| formula | symmetry | case | method | remark | result | experiment |
|---|---|---|---|---|---|---|
| trigonal Mo1 S6 Ti1 W1 | P3m1 | - | MS-B86bl | - | calculated band gap 0.00 eV | - |
| BaMg2O3 | Immm | at 8 GPa | DD-r2SCANH | - | calculated band gap 6.05 eV | - |
| orthorhombic As5 Nb2 Ta1 | Cmc2₁ | - | HISS | - | calculated band gap 0.00 eV | - |
| orthorhombic Cr1 K1 O2 | Cmcm | - | PBEsol+SOC | - | largest local spin magnetic moment μ_spin 2.701 μB; maximum absolute site-resolved orbital moment m_orb 0.028 μB | - |
| LaRuGe2 | R-3m | - | r2SCAN | - | mean atomic volume 20.5 Å^3/atom | - |
| monoclinic Br4 Hf1 I2 Ru1 | C2/m | - | HSE06+D3 | doubtful | calculated band gap 2.66 eV | - |
| trigonal Pb6 S5 Se1 | P3̄m1 | - | PBEsol | - | ΔHf -0.56 eV/atom | - |
| K2MnCl4Br2 | I4/mmm | +2.4% biaxial strain in the (001) plane | r2SCAN+SOC | - | largest local spin magnetic moment μ_spin 3.138 μB; maximum absolute site-resolved orbital moment m_orb 0.005 μB | - |
| hexagonal Br1 Cs1 F2 | P6₃/mmc | - | LDA | without LO-TO splitting | highest-frequency Γ mode without LO–TO splitting 519 cm^-1 | - |
| monoclinic Br2 I2 In2 Sn1 | C2/m | - | SevenNet-l3i5 (machine-learned potential) | - | mean atomic volume 40.5 Å^3/atom | - |
| trigonal ordered Mg₀.₂₅Zn₀.₇₅O | P3m1 | +2.25% uniaxial deformation along [0001] | HSE06 | - | calculated band gap 2.85 eV | Mg0.25Zn0.75O (alloy, P63mc): band gap 3.83 eV (film, optical absorption) |
| SnGe | F-43m | at 0.5 GPa | r2SCAN | - | mean atomic volume 28.5 Å^3/atom | - |
| tetragonal Bi2 Cd2 Cs1 Rb1 | P4mm | keeping the CsRbMg₂Bi₂ lattice | r2SCAN+SOC | - | N(E) within ~0.2 eV of EF 0.103 states/eV per atom | - |
| AuSn | P21/m | - | r2SCAN | without LO-TO splitting | highest-frequency Γ mode without LO–TO splitting 138 cm^-1 | - |
| orthorhombic La2 Nb3 Rh4 Ta1 | C222 | - | PBEsol | - | ΘD (elastic) 273.3 K | - |
| Mg2CuAlSe4 | I-42m | - | PBEsol | - | elastic stiffness c13 49.79 GPa; elastic stiffness c33 78.07 GPa; elastic stiffness c44 24.91 GPa; νH 0.348; longitudinal wave velocity of the polycrystalline aggregate 4.590 km s⁻¹; polycrystalline shear wave velocity 2.214 km s⁻¹ | - |
| tetragonal Cs1 F3 Li2 | I4/mmm | - | PBEsol | - | maximum zone-centre vibrational frequency of the computational cell 427.4 cm^-1 | - |
| ZrZnGa2 | P4/mmm | at 1.5 GPa | LDA | - | mean atomic volume 15.5 Å^3/atom | - |
| cubic Ba2 Li1 Nb1 O6 | Fm3̄m | - | SOGGA | - | bulk modulus 89 GPa | - |
| tetragonal Cl4 Pb1 | I4̄2m | at 1.5 GPa | sX-LDA | without LO-TO splitting | highest-frequency Γ mode without LO–TO splitting 355 cm^-1 | - |
| trigonal Ba1 O2 Zn1 | P3₁21 | -3.6% uniaxial deformation along [0001] | DD-r2SCANH | - | calculated band gap 5.18 eV | - |
| orthorhombic Mn1 Ni4 Pt1 | Cmmm | ε = +1.5% along [100], all other strain components zero | SevenNet-l3i5 (machine-learned potential) | - | strain energy 2.116 meV/atom; σ (uniaxial, tension positive) 3.737 GPa | - |
| monoclinic Hg1 Mg1 Se4 Sn2 | P2/m | - | PBEsol | - | unit-cell parameter a 7.004 Å; cell parameter along the b axis 4.079 Å; length of lattice vector c 7.188 Å; ρ 6.709 g/cm^3; mean distance to the closest neighbouring atom 2.833 Å; lattice angle β of the conventional cell 110.3 ° | - |
| tetragonal Ba2 Cd4 Ge1 Si3 Sr2 | I4mm | - | PET-OMAD-S (machine-learned potential) | - | elastic stiffness c44 22.16 GPa; νH 0.244; longitudinal wave velocity of the polycrystalline aggregate 3.678 km s⁻¹; polycrystalline shear wave velocity 2.140 km s⁻¹; ΘD (elastic) 237.7 K | - |